When Sc₄S₄TeSe (Imm2) is calculated with r²SCAN (remark: doubtful), the me* is 3.11 m_0.
We ran HISS on Pt₂Nb₅Ta₃ (Amm2) ([010], [100] shear strain component = +3.6%) and found that its computed VBM–CBM gap is 0.00 eV.
We ran HISS+SOC on InGa3AsSb3 (Cm) (at 6 GPa) and found that its computed VBM–CBM gap is 0.00 eV.
When BaCu2GeS3Se (P1) is calculated with r2SCAN0, the computed VBM–CBM gap is 2.80 eV.
When RhIrSr₂N₂ (Pmmm) is calculated with MACE-MPA-0 (machine-learned potential), the Hill shear modulus is 35.37 GPa, the aggregate Young's modulus Y (VRH) is 92.53 GPa, the Poisson's ratio νH in the Hill approximation is 0.308, the longitudinal acoustic velocity (polycrystalline average) is 4.142 km s⁻¹, the vt (polycrystal) is 2.182 km s⁻¹ and the θD from elastic constants is 274.3 K.
When FeSi-type ruthenium monosilicide (+2.25% biaxial (001) strain at constant perpendicular cell length) is calculated with HSE, the computed direct band gap is 0.835 eV, the total energy per atom referenced to zero strain is 20.14 meV atom⁻¹ and the avg. in-plane stress (+ = tension) is 10.73 GPa. When unstrained RuSi (P213) is measured, the band gap is 0.26 eV (electrical transport).
We ran r²SCAN on Mo₃NbTi₂ (Pm) and found that its computed VBM–CBM gap is 0.00 eV.
We ran LDA on aluminum (Al) (P6̄2m) (remark: doubtful: the k-mesh, or the interpolation on it, may be too coarse) and found that its average DOS within approximately ±0.2 eV of the Fermi level is 0.400 states/eV per atom.
When Ni₂VTiSi₄ (P4/mmm) is calculated with GGA-PBEsol, the computed VBM–CBM gap is 0.00 eV.
We ran r²SCAN on AlB2-type tantalum diboride (P6/mmm) (+2.4% isotropic strain within the (101̄0) plane) and found that its lowest ω_opt(Γ) (< 0 if imaginary) is 341.5 1/cm.
We ran r2SCAN+D3(BJ)-ATM on Nb₂Ca₃O₈ (C2/m) (remark: without LO-TO splitting) and found that its highest phonon wavenumber at q = 0 (without LO–TO splitting) is 889 1/cm.
We ran r²SCAN on In3PAsBi (Imm2) and found that its atomic volume is 30.6 A^3/atom.
We ran r²SCAN on Ga₅NiCoLa (Imm2) and found that its average DOS within approximately ±0.4 eV of the Fermi level is 0.397 states/eV per atom, its highest zone-center phonon frequency of the computed cell is 329.6 1/cm and its LaCo₂Ga₅–LaNi₂Ga₅ mixing energy (Immm endmembers as reference) is -4.592 meV atom⁻¹.
We ran r²SCAN on Pb4GeSn3 (Cmm2) (+3.6% uniaxial strain along [001]) and found that its unit-cell edge length a is 9.182 Å, its unit-cell edge length b is 9.319 Å, its lattice parameter c is 6.963 Å, its density ρ is 7.010 g/cm^3, its mean NN distance is 2.813 Å and its shortest bond length from Pb to its first coordination sphere is 2.800 Å.
When NaBrF2 (P63/mmc) is calculated with PET-MAD-S 1.6 (machine-learned potential) (remark: without LO-TO splitting), the highest phonon wavenumber at q = 0 (without LO–TO splitting) is 507 1/cm.
We ran rVV10 on NbTa₃Se₈ (R3̄m) and found that its atomic volume is 23.2 A^3/atom.
When Ca₂Ba₂P₂O (I4/mmm) (lattice fixed to that of Ba₂Sr₂P₂O) is calculated with PBE0, the computed direct band gap is 2.073 eV.
When HfMg₂O₄ (Imma) is calculated with r²SCAN (remark: without LO-TO splitting), the highest phonon wavenumber at q = 0 (without LO–TO splitting) is 686 1/cm.
When In₂ScLaO₆ (R3̄) (under uniaxial strain of -1.6% in the [112̄0] direction) is calculated with r²SCAN, the atomic volume is 15.0 A^3/atom.
We ran GGA-PBEsol on AlPt₃ (P6̄m2) (lattice fixed to that of Au₃Al) and found that its phonon-induced electrical resistivity parallel to the basal plane at 300 K is 16.53 μΩ-cm, its phonon contribution to the c-axis resistivity at 300 K is 31.67 μΩ-cm, its EPC constant λ is 0.540 and its electron mean free path at 300 K is 5.361 nm.
We ran PET-OMat-S (machine-learned potential) on ZrLu₂P₃ (I4/mmm) and found that its atomic volume is 20.1 A^3/atom.
We ran PET-OMat-S (machine-learned potential) on HfSnO₃ (P2₁/m) and found that its atomic volume is 14.7 A^3/atom.
When CdZnI₄ (P222₁) is calculated with DD-RSH-CAM, the computed direct band gap is 4.540 eV.
We ran GGA-PBEsol on ZnHgPb₄Te₆ (P3m1) and found that its computed VBM–CBM gap is 0.42 eV.
When rock-salt ZnO (Fm-3m) (-0.75% uniaxial strain along [001]) is calculated with PBEsol on HSE06 bands + spin-orbit coupling, the mean mobility of electrons over crystal directions at 300 K is 396.2 cm²/Vs, the longitudinal electron mobility (parallel to stress, 300 K) is 397.2 cm²/Vs and the electron mobility μe at 300 K averaged over directions normal to the stress axis is 395.7 cm²/Vs. In experiments on unstrained ZnO (wurtzite, P63mc), the electron mobility is 200 cm²/(V s) (bulk).
We ran r2SCAN+rVV10 on NiK₂Sr₂O₂Se₂ (I4/mmm) and found that its average DOS within approximately ±0.2 eV of the Fermi level is 0.098 states/eV per atom, its spin polarisation of the electronic states near the Fermi level is -55.17 % and its largest local magnetic moment (spin contribution) is 1.630 μB.
We ran HSE12 on AlRhPt₂ (P4/mmm) and found that its average DOS within approximately ±0.2 eV of the Fermi level is 0.371 states/eV per atom, its mean carrier speed at the Fermi energy is 7.300 10⁵ m/s, its Hill shear modulus is 124.7 GPa, its aggregate Young's modulus Y (VRH) is 321.9 GPa, its second-order elastic constant C11 is 370.9 GPa and its second-order elastic constant C12 is 215.8 GPa.
We ran GFN1-xTB (tight binding) on V₃HfC₄ (Pm3̄m) and found that its incompressibility is 228 GPa.
We ran HSE on Pt2SeS (Fmmm) (-2.25% uniaxial strain along [100]) and found that its atomic volume is 19.8 A^3/atom.
We ran WC on ZnRh₂Si (P4/mmm) and found that its average DOS within approximately ±0.2 eV of the Fermi level is 0.363 states/eV per atom and its mean carrier speed at the Fermi energy is 5.173 10⁵ m/s.
We ran r²SCAN on CuRu₂ (I4/mmm) and found that its phonon-induced electrical resistivity parallel to the basal plane at 300 K is 6.051 μΩ-cm, its phonon contribution to the c-axis resistivity at 300 K is 11.60 μΩ-cm and its electron mean free path at 300 K is 10.71 nm.
We ran PET-OMat-S (machine-learned potential) on Al₆Pt₄RhCu (I4/mmm) (remark: without LO-TO splitting) and found that its highest phonon wavenumber at q = 0 (without LO–TO splitting) is 333 1/cm.